First-principles data

1. Ag3Pt [Pm-3m], uniaxial strain ∥ [111]: +3%: HSE06 (remark: doubtful: differences from other cells or methods may come from unequal k-meshes, smearings or other settings; without LO-TO splitting) maximum zone-center phonon frequency (no LO-TO splitting) 173 cm^-1
2. Lu4PbBaO8 [Amm2], (001)-plane biaxial strain: +1.5%: DD-PBE0+SOC calculated band-gap energy 4.5 eV
3. N2SeS2O2 [C2/c]: GLLB-SC calculated minimum direct band gap 2.359 eV
4. Lu2Ba3Se6 [I4/mmm]: LDA me* 0.79 m_e
5. VRhBa2O6 [Fm-3m]: r2SCAN mass density 7.010 g cm⁻³, nearest-neighbor distance averaged over all atoms 2.098 Å, unit cell dimension a 7.921 Å, ⟨d⟩ from the V site to its 6 NNs 1.903 Å
6. SnGe5Pb2 [Cmm2]: HSE06 electronic DOS in a window of about ±0.2 eV centered on the Fermi energy 0.066 states/eV per atom
7. Zn2Co2Si [P-3m1]: HSE06 electronic DOS in a window of about ±0.2 eV centered on the Fermi energy 0.355 states/eV per atom, isotropic shear modulus μ (Hill approximation) 61.48 GPa, VRH Young's modulus 162.8 GPa, stiffness matrix element C11 255.8 GPa, stiffness matrix element C12 151.8 GPa, stiffness matrix element C13 82.56 GPa
8. PdCs2S2 [Immm]: PET-OMAD-S (machine-learned potential) atomic volume 28 Å³ per atom
9. HfSe2BrCl [P1]: r2SCAN+D3(BJ) mass density 5.646 g cm⁻³, nearest-neighbor distance averaged over all atoms 2.500 Å, unit cell dimension a 6.578 Å, cell length b 6.950 Å, c 7.286 Å, mean Cl–neighbor distance (2 nearest neighbors) 2.612 Å
10. Cu5Co [P4/mmm], uniaxial strain ∥ [001]: +2.25%: r2SCAN total magnetic moment per atom 0.3 μB per atom
11. AlGa3SbP3 [Pm]: HISS calculated minimum direct band gap 1.294 eV, directionally averaged hole effective mass (harmonic mean) 0.226 m_e
12. GaAgPd2 [I4/mmm]: PBEsol (remark: without LO-TO splitting) maximum zone-center phonon frequency (no LO-TO splitting) 216 cm^-1
13. Zn2HgMgTe4 [P3m1]: HSE06 formation energy per atom -0.6 eV/atom
14. ScBrI2 [C2/m]: PET-OMAD-S+D3(BJ) (machine-learned potential) bulk modulus B0 24 GPa
15. In2AlP2As [P3m1], +0.5% biaxial strain in the (0001) plane: RS-DDH calculated minimum direct band gap 1.542 eV
16. RhAgCaH6 [F-43m]: RPA@r2SCAN formation energy per atom -0.3 eV/atom
17. Hf2MgCaO6 [Imm2]: MS0 calculated band-gap energy 4.4 eV
18. silver indium telluride [I-42m], (110)-plane biaxial strain: +0.5%: r2SCAN unit cell dimension a 6.375 Å, c 13.94 Å, mass density 5.603 g cm⁻³, nearest-neighbor distance averaged over all atoms 2.686 Å, shortest In–neighbor distance in the first coordination shell 2.859 Å, longest In bond length in the first coordination shell 2.863 Å [observed: unstrained AgInTe2 (chalcopyrite, I-42d): density = 6.12 g/cm³ (X-ray)]
19. zinc-blende CdTe [F-43m], +3% uniaxial strain along [110]: PBEsol minimum optical phonon frequency ω_min at the Γ point (imaginary modes negative) 137.0 cm^-1
20. GaInRb2H4 [Amm2]: HSE06 calculated band-gap energy 1.6 eV
21. GaVO4 [P2/c]: r2SCAN atomic volume 10 Å³ per atom
22. AgZn [R-3m]: r2SCAN atomic volume 16 Å³ per atom [observed: AgZn (Pm-3m): volume = 15.72 Å³/atom (diffraction)]
23. Co2ReTi3 [P4/mmm]: HSE06 minimum optical phonon frequency ω_min at the Γ point (imaginary modes negative) 107.2 cm^-1
24. Ga3CuAs2Se2 [P-4m2], 4.5 GPa: SCAN0 atomic volume 21 Å³ per atom